Calculated properties

MoBr4 in C2/m, uniaxial strain ε = +1.6% along [001] | DFT-HSE06 | largest spin moment on one atom: 0.964 μB
monoclinic wolframite-type CuWO4 in P2/c | LDA+U (remark: not the ground state) | largest spin moment on one atom: 0.670 μB [measured: CuWO4 (triclinic cuproscheelite, P-1): ordered moment 0.67 μB (for Cu)]